DFT results

* Lu3AlO (space group Pm-3m, no. 221): mBEEF average volume per atom 19.2 Å^3/atom
* MnGa4 (space group Im-3m, no. 229), applied [110]–[001] shear of +1.5%: HISS (remark: not the ground state) density of states within about 0.2 eV of the Fermi energy 0.332 states/eV per atom, spin polarization around the Fermi energy 21.54 %, largest on-site spin moment 3.142 Bohr magnetons; vs experiment: MnGa4 (Im-3m): ordered moment 0.8 μB (for Mn, at 1.5 K, by neutron powder diffraction, on a polycrystal)
* Co2Pd3Ni2 (space group R3m, no. 160): PBEsol magnetic moment 0.87 μB per atom
* Nb3VAu2 (space group C2/m): HISS (remark: doubtful: it includes the strain energy of another functional's geometry) total-energy difference E − E(ordered Amm2) -0.248 meV per atom
* Ru2PtAl3 (space group P4/mmm, no. 123), pressurized to 20 GPa: SevenNet-l3i5 (machine-learned potential) average volume per atom 12.8 Å^3/atom
* Co2Al3 (space group P-3m1, no. 164): GAM computed band gap 0.00 eV
* NaBa4Ta3O12 (space group Im-3m, no. 229), applied [110]–[001] shear of +1.5%: r2SCAN+rVV10 (remark: doubtful) hole effective mass (harmonic mean over directions) 1.105 m₀
* V3Hf4Ga (space group Pmmm, no. 47): PBEsol crystallographic density Dx 11.10 g/cm³, average nearest-neighbor distance 2.809 Å, a 3.363 Å, unit-cell edge length b 4.580 Å, unit-cell parameter c 9.095 Å, average distance from the Hf site to its first coordination shell 2.989 Å
* Sc2Ni6B (space group Fm-3m): HSE06 (remark: without LO-TO splitting) highest phonon wavenumber at q = 0 (without LO–TO splitting) 602 cm^-1
* TiTa2Ge2 (space group P4/mbm, no. 127): rMS-RPBEl density of states within about 0.2 eV of the Fermi energy 0.322 states/eV per atom
* URh2Ge2 (space group I4/mmm), +2.4% uniaxial strain along [100], other dimensions held: PBEsol average nearest-neighbor distance 2.585 Å, d_min(Rh–first shell) 2.446 Å, longest Rh–neighbour distance in the first coordination sphere 2.461 Å
* Fe5Co2Ni (space group R3m, no. 160), biaxially strained by +3.6% in the (0001) plane, cell otherwise fixed: r2SCAN magnetic moment 2.38 μB per atom
* VHg (space group P21/m, no. 11): WC average band velocity magnitude at EF 2.780 10⁵ m/s
* C28H12F4N4O2S2 (space group P-1, no. 2), pressurized to 2 GPa: rVV10 average volume per atom 10.0 Å^3/atom; vs experiment: C28H12F4N4O2S2 (P-1) at ambient pressure: volume 11.58 Å³/atom (298 K, diffraction)
* Ca4PbBi2O2 (space group Pmm2, no. 25): r2SCAN hole effective mass (harmonic mean over directions) 0.507 m₀
* Cu3AgZn2Si2Se8 (space group C2, no. 5): MS-PBEl (remark: doubtful: it includes the strain energy of another functional's geometry) enthalpy of formation -0.31 eV per atom